1. Zr₅CN₄ (C2/m), +0.8% biaxial strain parallel to (100): PBEsol calculated band gap 0.00 eV
2. Fe5Co3 (Im-3m), +0.8% biaxial strain in the (001) plane: PBEsol mean density of states in a window of roughly ±0.2 eV centred on EF 0.485 states/eV per atom, spin polarization near EF -34.28 %, maximum atom-resolved spin moment 2.659 μB, strain-induced change in total energy 1.245 meV atom⁻¹, direction-averaged in-plane stress σip (positive for tension) 2.494 GPa
3. NaYPd₁₀ (P6/mmm), ε_[0001] = -1.6%, uniaxial: PBE calculated band gap 0.00 eV
4. GaAlO₃ (Pm-3m): PBEsol mean density of states in a window of roughly ±0.2 eV centred on EF 0.416 states/eV per atom
5. InTe (P6₃/mmc): PBEsol+D3 calculated band gap 0.18 eV [expt.: InTe (P63/mmc): band gap = 2.1 eV (film, 1 layer, scanning tunnelling spectroscopy)]
6. In5P3As2 (Cm), -1.5% uniaxial strain along [001]: PBE volume 27.4 Å^3/atom
7. Hf₃SnO₈ (Pmm2): WC (remark: doubtful: it includes the strain energy of another functional's geometry) formation energy from the elements -3.13 eV per atom
8. PbSnBr4 (P4/nmm): r2SCAN+rVV10 direction-averaged hole mass mh (harmonic mean) 1.106 m₀
9. Y₂GeSiO₇ (Cm), +1% biaxial strain parallel to (001): PBEsol (remark: doubtful) direction-averaged hole mass mh (harmonic mean) 2.646 m₀
10. SnWS₅ (C2): PBEsol volume 32.4 Å^3/atom
11. Li₃PS₄ (I-42m): PBEsol volume 19.1 Å^3/atom
12. CsRbCd₂F₆ (Fm-3m), uniaxial [111] strain of +2%, laterally clamped: PBE electron band mass 0.42 m₀
13. InGa3TeSe3 (P3m1), +2.4% shear strain between [1-100] and [11-20]: PBE+D3(BJ) (remark: doubtful: the gap is so narrow that the bands may be inverted) direction-averaged hole mass mh (harmonic mean) 0.105 m₀
14. 4H-Ge (P63/mmc): LDA volume 22.6 Å^3/atom [expt.: Ge (Fd-3m): volume = 22.64 Å³/atom (298 K, diffraction)]
15. Na₄LiBr₅ (I4/mmm), ε_[001] = -1%, uniaxial: HSEsol calculated band gap 5.12 eV
16. NbW₃S₄Se₄ (Pm), ε_[010] = +0.75%, uniaxial: PBE+D3(BJ) volume 19.0 Å^3/atom